Simulation summary

| Formula | Space group | System | Theory | Remark | Result | observed |
|---|---|---|---|---|---|---|
| tetragonal zirconia | - | +2% uniaxial strain along [100] | DFT (r2SCAN) | - | energy relative to the unstrained structure 3.176 meV atom⁻¹; stress along the uniaxial loading direction (positive for tension) 4.590 GPa | - |
| V2Ru | I4/mmm | - | DFT (r2SCAN) | - | elastic tensor component C13 155.0 GPa; elastic tensor component C33 442.1 GPa; elastic tensor component C44 102.2 GPa; Poisson's ratio (Hill) 0.307; longitudinal wave velocity of the polycrystalline aggregate 6.889 km s⁻¹; vt (polycrystal) 3.634 km s⁻¹ | - |
| luzonite Cu₃AsS₄ | - | +2% uniaxial strain along [100] | DFT (r2SCAN) | - | lowest Γ-point phonon frequency excluding acoustic modes (imaginary reported as negative) 72.72 cm-1 | - |
| NbIr | P4/mmm | +0.8% biaxial strain in the (110) plane | PET-OMAD-S (machine-learned potential) | without LO-TO splitting | highest Γ-point phonon frequency 203 cm-1 | - |
| TaCuGeSi | P4/nmm | - | DFT-PBEsol | - | density of states within about 0.2 eV of the Fermi energy 0.231 states/eV per atom; Voigt–Reuss–Hill shear modulus 93.90 GPa; polycrystalline Young's modulus (Hill) 238.4 GPa; elastic tensor component C11 282.3 GPa; elastic tensor component C12 132.9 GPa; elastic tensor component C13 115.7 GPa | - |
| MgAl₂GeN₄ | I4̄, tetragonal | - | AM05 | - | heat of formation -1.03 eV/atom | - |
| Cd2ZnSe2Te | I-4m2 | - | hybrid DFT (HSE06) | - | average volume per atom 28.8 Å³/atom | - |
| LuScCS | R3m, rhombohedral | - | DFT (r2SCAN) | - | density of states within about 0.2 eV of the Fermi energy 0.031 states/eV per atom | - |
| 3R-molybdenum diselenide | - | -2% uniaxial strain along [11-20] | rVV10 | - | average volume per atom 21.1 Å³/atom | - |
| Na2MgHgF6 | R3 | -0.5% uniaxial strain along [1-100] | DFT-PBEsol | - | energy relative to the unstrained structure 0.059 meV atom⁻¹; stress along the uniaxial loading direction (positive for tension) -0.283 GPa | - |
| RuPtNiAl₃ | P4mm, tetragonal | - | DFT (r2SCAN) | - | ab-plane electron-phonon resistivity at 300 K 9.754 μΩ·cm; c-axis ρe-ph at 300 K 14.98 μΩ·cm; e-ph coupling constant 0.310; average distance an electron travels between collisions at 300 K 18.84 nm | - |
| Hg₄SSeTe₂ | P3m1, trigonal | - | HSE03 | - | average volume per atom 31.6 Å³/atom | - |
| RhPt₅ | Cmmm, orthorhombic | -3% biaxial strain in the (010) plane | DFT-PBEsol | without LO-TO splitting | highest Γ-point phonon frequency 223 cm-1 | - |
| Pt₇Ni | Fm3̄m, cubic | -1% biaxial strain in the (001) plane | DFT (r2SCAN) | doubtful | magnetic moment 0.41 Bohr magnetons per atom | - |
| IrPd2NiGe2 | P-4m2 | - | DFT-PBEsol | - | lowest Γ-point phonon frequency excluding acoustic modes (imaginary reported as negative) 79.22 cm-1; ab-plane electron-phonon resistivity at 300 K 19.06 μΩ·cm; c-axis ρe-ph at 300 K 25.78 μΩ·cm; e-ph coupling constant 0.293; average distance an electron travels between collisions at 300 K 8.325 nm | - |
| TaNbAsP | Pmm2 | - | hybrid DFT (HSE06) | - | theoretical band gap Eg 0.00 eV | - |
| Sr₂MgSe₃ | Immm, orthorhombic | - | PET-MAD-S 1.6 (machine-learned potential) | - | heat of formation -2.02 eV/atom | - |
| VMnRu₂ | P4/mmm, tetragonal | - | MACE-MPA-0 (machine-learned potential) | - | elastic tensor component C44 117.3 GPa; Poisson's ratio (Hill) 0.314; longitudinal wave velocity of the polycrystalline aggregate 6.075 km s⁻¹; vt (polycrystal) 3.163 km s⁻¹; elastic-constant Debye temperature TD 441.7 K | - |
| AuCuAl | Ama2, orthorhombic | - | DFT-PBEsol | - | heat of formation -0.32 eV/atom | - |
| chalcopyrite CuBSe2 | I-42d | -4.5% biaxial strain in the (100) plane | PET-OMat-S (machine-learned potential) | - | lowest Γ-point phonon frequency excluding acoustic modes (imaginary reported as negative) 47.59 cm-1 | - |
| LuAuO₂ | R3̄m, rhombohedral | - | DFT (r2SCAN) | doubtful: two programs disagree under PBEsol | theoretical band gap Eg 2.71 eV | - |
| Ti₄CrC₄ | I4/m, tetragonal | - | hybrid DFT (HSE06) | - | heat of formation -0.82 eV/atom | - |
| zinc-blende mercury sulfide | - | +0.5% uniaxial strain along [001] | optPBE-vdW | without LO-TO splitting | highest Γ-point phonon frequency 152 cm-1 | HgS (F-43m): highest zone-centre phonon 177 cm⁻¹ (film, optical spectra) |
| SrCd2As2O8 | R-3 | - | DFT-PBEsol | - | average high-frequency dielectric constant 4.118; direction-averaged n(0) 2.029; linear birefringence (e-ray index minus o-ray index) -0.002 | - |
| Ta3W2N5 | P-6m2 | on the lattice of Ta3Nb2N5 | DFT-PBEsol | - | density of states within about 0.2 eV of the Fermi energy 0.370 states/eV per atom | - |
| Y₄Hf₃ZrSb₄ | C2/m, monoclinic | - | PET-OMat-S (machine-learned potential) | - | heat of formation -0.75 eV/atom | - |
| Li₂SrCaAs₂ | P3̄m1, trigonal | - | hybrid DFT (HSE06) | - | theoretical direct gap Eg,dir 2.019 eV | - |
| CdZn₃Se₂Te₂ | Pm, monoclinic | -2.4% biaxial strain in the (010) plane | PET-MAD-S 1.6 (machine-learned potential) | without LO-TO splitting | highest Γ-point phonon frequency 222 cm-1 | - |
| Ge₃C | Imm2, orthorhombic | - | DFT (LDA) | - | density of states within about 0.4 eV of the Fermi energy 0.119 states/eV per atom | - |
| antiperovskite Mn3HgN | Pm-3m | - | DFT (LDA) | not the ground state; doubtful | average volume per atom 11.1 Å³/atom | - |
| Lu2InSn3O6 | C2/m | -3% biaxial strain in the (010) plane | DFT (r2SCAN) | - | cell length a 5.600 angstrom; cell parameter along the b axis 10.28 angstrom; length of lattice vector c 6.849 angstrom; calculated density 8.029 g cm⁻³; mean nearest-neighbour distance 2.187 angstrom; smallest first-neighbour distance of oxygen 2.147 angstrom | - |
| α-tin monosulfide | - | +3% biaxial strain in the (100) plane | DFT (r2SCAN) | - | average volume per atom 26.4 Å³/atom | unstrained SnS (Pnma): volume 24.31 Å³/atom (diffraction) |